formula; space group; system; functional; result; measured
TaVC2; P-6m2; -; SevenNet-l3i5 (machine-learned potential); bulk elastic modulus 222 GPa; -
LaGe2; P6/mmm; -; MACE-MPA-0 (machine-learned potential); ΔEf -0.67 eV atom⁻¹; -
AgAu2NaO2; Cmme; superlattice period 1 + 1; SevenNet-l3i5 (machine-learned potential); "VRH shear modulus G 3.17 GPa; Hill-averaged Young's modulus 9.33 GPa; Hill-averaged Poisson ratio 0.469; polycrystalline longitudinal sound velocity 2.608 km/s; polycrystalline shear wave velocity 0.626 km/s; Debye temperature from elastic wave velocities 79.73 K"; -
BiIn2SbSe4; C2/m; -; DFT (PBEsol); average bond length from Se to its 6 closest atoms 2.987 Å; -
CoGeRuZn; F-43m; -; DFT (PBEsol); ΔEf -0.18 eV atom⁻¹; -
MgO3Si; C2/m; -; revPBE; average volume per atom 9.7 Å3/atom; MgO3Si (Pbca): volume 10.39 Å³/atom (diffraction)
RbAu3PBr; P3m1; -; DFT (PBE); average volume per atom 32.5 Å3/atom; -
MnCoPdNi; Pmmm; -; DFT (PBE); "DOS near EF (about ±0.4 eV) 1.147 states/eV per atom; near-EF spin polarization -16.67 %; maximum local spin moment 3.155 μB"; -